GGA-PBEsol gives a (110) slab of TiCo2Al (space group P4/mmm) (film thickness 8.3 Å) a work function of 4.58 eV. LDA gives Pt substituting for Pd in PdAu (space group R-3m) (under +0.8% of biaxial strain in the (0001) plane ({111} on the underlying cubic axes), 1 in 16) a density of states within about 0.4 eV of the Fermi level of 0.641 states/eV per atom. MACE-MPA-0 (machine-learned potential) predicts that a (11-20) slab of Al2CO (space group P-6m2) (film thickness 10.4 Å) has a surface energy of 1.25 J/m2. MACE-MPA-0 (machine-learned potential) predicts that norsethite BaMgC2O6 (space group R-3m) has a volume of 12.8 Å³/atom. In experiments on it, the volume is 12.21 Å³/atom (diffraction). LDA gives V_N^× (next to 3 Ti and 3 Zr) in HfZrTiN3 (space group P3m1) (24-atom supercell, elemental reference states) a formation energy of 3.69 eV. HSE06@PBE predicts that a 2D slab of Sb2Se3 (space group Pnma) (1L nanosheet) has a computed smallest direct gap of 1.330 eV. Experiment gives bulk Sb2Se3 (orthorhombic, Pnma) a smallest direct gap of 1.17 eV (298 K). HSE predicts that a 2D slab of MoSSe (space group P3m1) (layer count 2) has a computed band gap of 1.78 eV. In the lab, MoSSe (P3m1) shows a band gap of 1.96 eV (film, 1 layer, 13 K, scanning tunnelling spectroscopy). rev-vdW-DF2 predicts that a (110) slab of TaC (space group F-43m) (film thickness 8.5 Å) has a work function of 4.40 eV. As measured, TaC (Fm-3m) has a work function of 3.93 eV (298 K).